Simulation summary

Crystal  Symmetry  Case  Method  Remark  Result  measured
NiAs-type NiTe  P6_3/mmc  -0.5% biaxial strain in the (0001) plane  PBEsol  without LO-TO splitting  top zone-centre optical mode 212 cm^-1  -
W4Se5Te3  P3m1  -1.5% uniaxial strain along [1-100]  r2SCAN+rVV10  -  mh* (harmonic average over directions) 1.019 mₑ  -
tin cadmium zinc oxide (SnCd3Zn2O6)  P3m1  -  r2SCAN  -  average DOS within approximately ±0.4 eV of the Fermi level 0.055 states/eV per atom  -
platinum sulfide (PtS2)  P-3m1  -  PBE+D3(BJ)  -  Hill shear modulus 49.35 GPa; Young's modulus (Voigt–Reuss–Hill average) 116.7 GPa; elastic constant C11 231.2 GPa; elastic constant C12 65.09 GPa; elastic constant C13 31.71 GPa; elastic constant C33 38.78 GPa  -
B2Nb2O7S  Cm  -3% biaxial strain in the (010) plane  PBEsol  -  effective mass of electrons 3.05 mₑ  -
ordered In0.5Al0.5As  Pmn2_1  on the lattice of GaAlAs2  r2SCAN  -  average nearest-neighbor distance ⟨dNN⟩ 2.409 angstrom; mean distance d_avg of the 4 nearest atoms from the In site 2.540 angstrom  -
Ba2LaSbO6  R-3  +1% biaxial strain in the (0001) plane  r2SCAN  without LO-TO splitting  top zone-centre optical mode 708 cm^-1  -
silver bismuth chloride (AgBiCl4)  C2/m  -  B3LYP  -  calculated minimum vertical band gap 2.850 eV  -
intermetallic FePt  Pm-3m  -  rSCAN  -  average DOS within approximately ±0.2 eV of the Fermi level 1.128 states/eV per atom; mean magnitude of the group velocity on the Fermi surface 3.825 10⁵ m/s; spin polarization P close to the Fermi level -73.10 %; largest on-site spin moment 3.376 μB  FePt (P4/mmm): ordered moment = 2.8 μB (for Fe)
Zr2WMoS8  P3m1  at 2 GPa  vdW-DF-C09  doubtful  average DOS within approximately ±0.4 eV of the Fermi level 0.167 states/eV per atom  -
hafnium tin oxide (HfSnO4)  P-4m2  -  HSE06  -  calculated minimum vertical band gap 3.393 eV  -
Se3Sn2Sr2Te3  Cm  -  MACE-MPA-0 (machine-learned potential)  doubtful: it relaxed to a cell whose proportions differ from the given one's by over 8%; without LO-TO splitting  top zone-centre optical mode 207 cm^-1  -
P-Cu2S4W  -  +1.5% biaxial strain in the (001) plane  LDA (VWN)  -  calculated electronic band gap 1.16 eV  Cu2S4W (I-42m): optical gap = 2.1 eV (roughly, at an unstated temperature, by diffuse reflectance, on a powder)
tetragonal BiIO  P4/nmm  -  PBE+D3(BJ)  -  static dielectric constant ε0 43.6  -
lithium niobium oxide (Li7NbO6)  R3  -  MACE-MPA-0 (machine-learned potential)  -  cell volume per atom 9.6 Å^3/atom  -
intermetallic CoFePt2Ni4  Pmmm  -1.6% biaxial strain in the (001) plane  EAM (force field)  -  E_strain 3.056 meV per atom; mean in-plane stress (negative in compression) -2.762 GPa  -
ordered Ta3Ge0.5Si0.5  Pm-3  -  PBEsol  -  formation energy from the elements -0.25 eV/atom  -
Ag2CO3  C2/m  -  RPBE  -  mh* (harmonic average over directions) 1.703 mₑ  -
diaspore (HAlO2)  Pnma  -  HSE06@PBE  -  calculated minimum vertical band gap 7.697 eV  -
barium lead titanium oxide (BaPbTi2O6)  Pmm2  +1.6% biaxial strain in the (010) plane, other dimensions held  PBE  doubtful: it relaxed to a cell whose proportions differ from the given one's by over 8%  mh* (harmonic average over directions) 1.450 mₑ; E_strain 2.928 meV per atom; mean in-plane stress (negative in compression) 2.314 GPa  -
NbSe3TeW  P3m1  +3% biaxial strain in the (0001) plane  rev-vdW-DF2  -  average DOS within approximately ±0.2 eV of the Fermi level 0.523 states/eV per atom; E_strain 21.24 meV per atom; mean in-plane stress (negative in compression) 5.005 GPa  -
titanium oxide (TiO2)  P4_2/nmc  -  PBEsol+U  doubtful  mh* (harmonic average over directions) 1.206 mₑ  TiO2 (anatase, I41/amd): hole mass = 0.8 m_e (298 K)
intermetallic Ag2Cu2Al  R3m  +1.2% uniaxial strain along [0001]  PBEsol  doubtful  uniaxial stress σ (positive in tension) 1.736 GPa  -
B2 ZrRu  Pm-3m  -1.2% biaxial strain in the (001) plane  LDA  -  cell volume per atom 16.3 Å^3/atom  unstrained ZrRu (Pm-3m): volume = 17.16 Å³/atom (diffraction)
strontium tin oxide (SrSnO3)  R-3  -  LDA  -  calculated electronic band gap 2.76 eV  SrSnO3 (Pnma): band gap = 4.0 eV (approximate value)
zinc-blende AlP  F-43m  -  r2SCAN  -  formation energy from the elements -0.75 eV/atom  formation enthalpy = -164.4 kJ/mol (cubic, 298 K)
S3SeWZr  P3m1  -  r2SCAN+rVV10  -  calculated electronic band gap 0.00 eV  -
barium tin fluoride (BaSnF4)  P4/nmm  -  PBE+D3(BJ)  doubtful  mh* (harmonic average over directions) 2.150 mₑ  -
YScN2  P4/mmm  +3.6% shear strain between [001] and [110]  PBE0  -  calculated electronic band gap 1.62 eV  -
Ir4Pd4GeSi7  Pm  -  PET-OMat-S (machine-learned potential)  -  frequency of the lowest Γ-point optical mode (negative values denote imaginary frequencies) 59.11 cm^-1  -
SnPb3Ge4  P-43m  -  MACE-MPA-0 (machine-learned potential)  -  cell volume per atom 31.3 Å^3/atom  -
SrMoO2S  P4/mmm  -  PBEsol  -  average DOS within approximately ±0.2 eV of the Fermi level 0.497 states/eV per atom  -